First-principles data

1. fluorite titanium dioxide, external pressure of 6 GPa: PBEsol mean electronic relative permittivity 9.976, long-wavelength refractive index (mean over directions) 3.159, birefringence (extraordinary less ordinary index) 0.000 [experiment: TiO2 (orthorhombic) at ambient pressure: refractive index 2.586 (293 K); TiO2 (rutile, P42/mnm) at ambient pressure: electronic permittivity 7.37 (weighted mean over directions), size of the birefringence 0.287 (visible)]
2. trigonal GeSiP2 (space group No. 156), external pressure of 1 GPa: HSE06 theoretical band gap 1.4 eV
3. tetragonal Pd3Ni5 (space group No. 139): vdW-DF-C09 net magnetic moment 0.6 μB per atom
4. monoclinic VNbO5 (space group No. 8), -3.6% (001) biaxial strain, out-of-plane dimension fixed: PET-MAD-S 1.6 (machine-learned potential) energy relative to the unstrained cell 42.01 meV/atom, mean in-plane stress, positive in tension -15.05 GPa
5. tetragonal GaAgSr2O4 (space group No. 123), under +3% shear between [110] and [001]: PBE+D3(BJ) theoretical smallest direct gap 1.641 eV
6. tetragonal CZTS (Cu2ZnSnS4) (space group No. 121), -2% axial strain in the [001] direction: PBE theoretical band gap 0.0 eV
7. HfO2 (space group P42/nmc): PBE (remark: doubtful) lowest optical phonon at the zone centre (negative if imaginary) 22.97 cm⁻¹
8. SnZrS4, atomically thin sheet, under an in-plane biaxial strain of +0.5%: LDA electron affinity 6.5 eV
9. orthorhombic NbTiSi4 (space group No. 22): PBE density of states within about 0.2 eV of the Fermi level 0.252 states/eV per atom
10. MnTe2 (space group Pa-3): LDA (remark: doubtful: it includes the strain energy of another functional's geometry) formation energy 0.0 eV per atom [experiment: formation enthalpy -125 kJ/mol (at 298 K, from electromotive forces at 300–450 K)]
11. Mn2PCl (space group P-6m2): MACE-MPA-0 (machine-learned potential) volume 16 Å³ per atom
12. InGaAlN3 (space group Imm2), +3.6% biaxial strain in the (001) plane: HSE06@PBE theoretical smallest direct gap 2.252 eV
13. Nb2TiVSe8 (space group C2/m), -0.75% biaxial strain in the (001) plane: PBEsol net magnetic moment 0.2 μB per atom
14. rock-salt AlP (space group Fm-3m): GFN1-xTB (tight binding) bulk modulus 87 GPa [experiment: AlP (F-43m): bulk modulus 95 GPa]
15. monoclinic MnCaO2 (space group No. 12), biaxially strained by -1.6% in the (001) plane: rigid-ion Morse (force field) volume 12 Å³ per atom
16. WMo3S8 (space group Pmm2): r2SCAN+rVV10 volume 18 Å³ per atom
17. trigonal TiHf2O6 (space group No. 164): PBEsol lattice constant a 3.528 Å, lattice constant c 8.496 Å, density 9.084 g/cm³, mean distance to the nearest neighbour 2.105 Å, shortest distance from Ti to its first shell of neighbours 2.021 Å, longest distance from Ti to its first shell of neighbours 2.126 Å
18. trigonal Al2TaTi (space group No. 156), biaxially strained by -1.2% in the (0001) plane: PBE lattice constant a 2.905 Å, lattice constant c 27.69 Å, density 6.962 g/cm³, mean distance to the nearest neighbour 2.830 Å, shortest distance from Al to its first shell of neighbours 2.805 Å, longest distance from Al to its first shell of neighbours 2.905 Å
19. Li2IrOsO6 (space group R-3), -3% biaxial strain in the (0001) plane: LDA density of states within about 0.2 eV of the Fermi level 0.432 states/eV per atom
20. Mg2ZnCl6 (space group C2/m): MACE-MPA-0+D3(BJ) (machine-learned potential) shear modulus (Hill average) 17.55 GPa, Young's modulus (Hill average) 44.23 GPa, Poisson's ratio (Hill average) 0.260
21. tetragonal lead hafnate (PbHfO3) (space group No. 87): HSE06 theoretical smallest direct gap 3.446 eV [experiment: PbHfO3 (perovskite, Pbam): band gap 3.4 eV (optical measurement)]
22. cubic AlAgCaLi (space group No. 216), external pressure of 5 GPa: r2SCAN density of states within about 0.2 eV of the Fermi level 0.492 states/eV per atom, mean Fermi velocity 5.097 10⁵ m/s
23. monoclinic Sn2ZrHfS8 (space group No. 6), biaxially strained by +2% in the (001) plane: PBE+D3(BJ) hole mass (harmonic mean over directions) 0.639 m_e, energy relative to the unstrained cell 4.798 meV/atom, mean in-plane stress, positive in tension 1.656 GPa
24. monoclinic bismuth disulfide (BiS2) (space group No. 12), -0.8% axial strain in the [100] direction: PBEsol volume 23 Å³ per atom